First-principles data

HSE predicts that Mo₅VNb₂ (No. 139) has an E_f of -0.10 eV atom⁻¹. LDA predicts that Ge₆SnSe₈ (No. 148) (remark: doubtful: it includes the strain energy of another functional's geometry) has an E_f of -0.15 eV atom⁻¹. MACE-MPA-0 (machine-learned potential) gives Al₃Ga₂InScN₇ (No. 8) an E_f of -0.96 eV atom⁻¹. r²SCAN-L gives NaSO₂ (No. 13) (remark: doubtful: it includes the strain energy of another functional's geometry) an E_f of -1.51 eV atom⁻¹. Measurements on it find a formation enthalpy of -1232 kJ/mol for Na2S2O4 (298.15 K, evaluated thermochemical data). r²SCAN gives GaPdY₂ (No. 123) an E_f of -0.79 eV atom⁻¹. r²SCAN+SOC predicts that Ta3Ru2Al (P4/mmm) (remark: doubtful: it includes the strain energy of another functional's geometry) has an E_f of -0.30 eV atom⁻¹. PET-OMAD-S (machine-learned potential) gives WNb (No. 129) an E_f of -0.03 eV atom⁻¹. r²SCAN predicts that SiGe₄C₃ (No. 121) has an E_f of 0.47 eV atom⁻¹. r²SCAN gives Pd₇Ti (No. 139) an E_f of -0.39 eV atom⁻¹. PET-MAD-S 1.6 (machine-learned potential) gives PbCl₂F (No. 139) an E_f of -1.40 eV atom⁻¹. r²SCAN+rVV10 gives AlMnB (No. 12) (remark: doubtful: it includes the strain energy of another functional's geometry) an E_f of -0.22 eV atom⁻¹. HSE gives Pd₂CoHf₆ (No. 38) (remark: doubtful: it includes the strain energy of another functional's geometry) an E_f of -0.31 eV atom⁻¹. PET-MAD-S 1.6 (machine-learned potential) predicts that SnHf₃S₈ (No. 166) has an E_f of -1.48 eV atom⁻¹. r²SCAN predicts that Sn₂GaY₆ (No. 189) has an E_f of -0.65 eV atom⁻¹. rVV10 predicts that a sheet of PdTi₂S₆ (No. 2) (1 layer) has an E_f of -0.88 eV atom⁻¹. r²SCAN+D3(BJ) predicts that a sheet of AuPS₂ (No. 6) (1 layer) has an E_f of -0.11 eV atom⁻¹. r²SCAN predicts that NaK₂SbO₄ (No. 82) (remark: doubtful: it includes the strain energy of another functional's geometry) has an E_f of -1.76 eV atom⁻¹. rev-vdW-DF2 gives SnAu₅As₂ (No. 71) (remark: doubtful: it includes the strain energy of another functional's geometry) an E_f of 0.15 eV atom⁻¹. GGA-PBEsol gives AgCuPt₁₂Zr₂ (No. 139) an E_f of -0.57 eV atom⁻¹. r²SCAN predicts that RbBrF₆ (No. 166) has an E_f of -1.61 eV atom⁻¹. BEEF-vdW predicts that Sn₁₁Si (No. 5) (remark: doubtful: it includes the strain energy of another functional's geometry) has an E_f of 0.14 eV atom⁻¹. BEEF-vdW gives Al₂AuMg₈ (No. 71) an E_f of -0.09 eV atom⁻¹. r²SCAN predicts that InPd₇Sb₂ (No. 139) has an E_f of -0.47 eV atom⁻¹. r²SCAN+D3(BJ) predicts that ScAsS₃ (No. 11) has an E_f of -1.23 eV atom⁻¹. GGA-PBEsol predicts that Mo₄W₂Nb₃ (No. 164) has an E_f of -0.10 eV atom⁻¹. r²SCAN+rVV10 predicts that Ga₇As₅Sb₂ (No. 160) has an E_f of -0.34 eV atom⁻¹. r²SCAN predicts that Ti2Pd3Ag (P4/mmm) (remark: doubtful: it includes the strain energy of another functional's geometry) has an E_f of -0.43 eV atom⁻¹. LDA gives Sb₂Te₃ (No. 43) an E_f of -0.02 eV atom⁻¹. Experimentally, Sb2Te3 (rhombohedral, R-3m) has a formation enthalpy of -56.5 kJ/mol (298 K). BEEF-vdW predicts that AgScRb₂F₆ (No. 148) has an E_f of -3.10 eV atom⁻¹. AM05 gives LuLaO₃ (No. 156) an E_f of -3.47 eV atom⁻¹. rVV10 predicts that a sheet of Bi₅SbSe₃Te₆ (No. 8) (1 layer) has an E_f of -0.18 eV atom⁻¹. r²SCAN gives ordered Ga₂P₀.₅Sb₀.₅Bi (No. 111) an E_f of -0.12 eV atom⁻¹.